First-principles data

Q: What does r2SCAN+U fit to orders, mean field give for LaMnO3 (P21/c)?
A: The T_C^MFA (total-energy mapping) is 834 K.

Task: estimate the r²SCAN result for ScCo4Cu (#216).
Answer: largest atomic magnetic moment 1.80 Bohr magnetons, magnetic polarization J 0.91 T, magnitude of the spin polarisation of the Fermi-level density of states 68 % and energetic preference for ferromagnetism over the lowest-lying alternative ordering 111 meV per magnetic atom

Q: What does QSGW with the vertex give for chalcopyrite CuGaTe2 (I-42d)?
A: The vertex-corrected QSGW band gap is 1.61 eV and the minimum vertical gap E_g,dir at the vertex-corrected QSGW level is 1.61 eV.
When it is measured, the band gap is 1.23 eV (chalcopyrite) and the band gap is 1.2 eV (chalcopyrite, 300 K).

Q: What does r2SCAN+rVV10 give for Cs2PtSe4 (#12)?
A: The cell volume per atom is 33 Å^3/atom.

Q: What does PBE give for Y4Os3Ga5 (#38)?
A: The cell volume per atom is 19 Å^3/atom.

Q: What does r2SCAN+U+rVV10 fit to orders, Monte Carlo give for Ba2MnTeO6 (#225) (transition: Néel)?
A: The T_N from exchange constants fitted to spin-configuration energies is 28 K.
When Ba2MnTeO6 (Fm-3m) is measured, the Néel temperature is 20 K.

Task: estimate the r2SCAN+rVV10 result for YbMn2Sb2 (#164).
Answer: formation energy from the elements -0.6 eV per atom

Task: estimate the r2SCAN+U result for Mn3WO6 (#148).
Answer: ρ 6.16 g/cm^3 and energy relative to competing phases 14 meV atom⁻¹

Task: estimate the r²SCAN result for Mn5Co3N (#123).
Answer: largest atomic magnetic moment 3.14 Bohr magnetons, magnetic polarization J 1.49 T, magnitude of the spin polarisation of the Fermi-level density of states 67 % and energetic preference for ferromagnetism over the lowest-lying alternative ordering -47 meV per magnetic atom

Q: What does r²SCAN give for hexagonal Ce2O3?
A: The cell volume per atom is 16 Å^3/atom.
Experimentally, Ce2O3 (P321) has a volume of 15.80 Å³/atom (diffraction).

Task: estimate the HSE06 result for Mg2GeTeBr4 (#156).
Answer: calculated energy band gap 1.2 eV

Task: estimate the r2SCAN+U result for MnSe2O5 (#43).
Answer: formation energy from the elements -1.1 eV per atom